Computed values

MnFe2Ni3 (C2/m), (100)-plane biaxial strain: -0.5%
functional: BLYP
net magnetization: 1.54 Bohr magnetons per atom

MnBiS2Cl (C2/m)
functional: PBEsol
net magnetization: 1.00 Bohr magnetons per atom

CrNbC2 (P4/mmm)
functional: revPBE
net magnetization: 0.55 Bohr magnetons per atom

Ba3Mn10O17 (R-3m)
functional: r2SCAN
net magnetization: 1.40 Bohr magnetons per atom

Fe3Au3O8 (R32), (0001)-plane biaxial strain: -1%
functional: PBE
net magnetization: 0.57 Bohr magnetons per atom

YTi4Cu3O12 (Im-3), under uniaxial strain of +0.8% in the [111] direction
functional: PBE
net magnetization: 0.10 Bohr magnetons per atom

L12 MnNi3 (Pm-3m)
functional: PBE
net magnetization: 1.24 Bohr magnetons per atom
measured: saturation moment per atom = 1.02 μB (atomically ordered)

cobalt aluminide (CoAl) (Pm-3m), at the lattice parameters of IrAl
functional: PBE
net magnetization: 0.05 Bohr magnetons per atom

lithium nickel borate (LiNiBO3) (Cc)
functional: r2SCAN
net magnetization: 0.33 Bohr magnetons per atom

Fe7Ni (P-6m2)
functional: PBEsol
net magnetization: 0.21 Bohr magnetons per atom

MnCr2O4 (I41md), +3% biaxial strain in the (100) plane
functional: r2SCAN
net magnetization: 0.00 Bohr magnetons per atom
measured: unstrained MnCr2O4 (spinel, Fd-3m): saturation moment per atom = 0.171 μB (4 K)

VPtS2Se2 (C2/m), under uniaxial strain of +3% in the [001] direction, other dimensions fixed
functional: r2SCAN+rVV10
net magnetization: 0.21 Bohr magnetons per atom

EuTa2O6 (P4/mmm), -2.4% equibiaxial strain in (001), other strain components zero
functional: PBE
net magnetization: 0.75 Bohr magnetons per atom

Fe2CoNi (P2/m)
functional: SCAN
net magnetization: 1.98 Bohr magnetons per atom

NaCrSe2 (C2/m), at a pressure of 1 GPa
functional: HSE06
remark: not the ground state
net magnetization: 0.00 Bohr magnetons per atom
measured: NaCrSe2 (R-3m) at ambient pressure: saturation moment per atom = 0.75 μB (single crystal, in a saturating field, 2 K, SQUID magnetometry)

Mn3Al2O6 (Cm)
functional: PBE+U
net magnetization: 0.00 Bohr magnetons per atom

MnHfO2Br2 (Pmm2), under uniaxial strain of +3.6% in the [010] direction, other dimensions fixed
functional: rev-vdW-DF2
net magnetization: 0.00 Bohr magnetons per atom

CsCrP2Se7 (C2), at a pressure of 2 GPa
functional: HSEsol
net magnetization: 0.27 Bohr magnetons per atom

Cr2SSe (P3m1)
functional: PW91
net magnetization: 2.00 Bohr magnetons per atom

MoVTe2Se2 (P3m1)
functional: PBEsol
net magnetization: 0.13 Bohr magnetons per atom

MgCoO2 (P3m1)
functional: LDA
remark: not the ground state
net magnetization: 0.66 Bohr magnetons per atom

Li2FeTe2 (P-4m2), (001)-plane biaxial strain: +0.5%
functional: PBE
remark: not the ground state
net magnetization: 0.80 Bohr magnetons per atom

LaMn4Al8 (I4/mmm)
functional: r2SCAN
net magnetization: 0.83 Bohr magnetons per atom

TiV3O8 (P2/m), -2.25% equibiaxial strain in (001), other strain components zero
functional: PBEsol
net magnetization: 0.24 Bohr magnetons per atom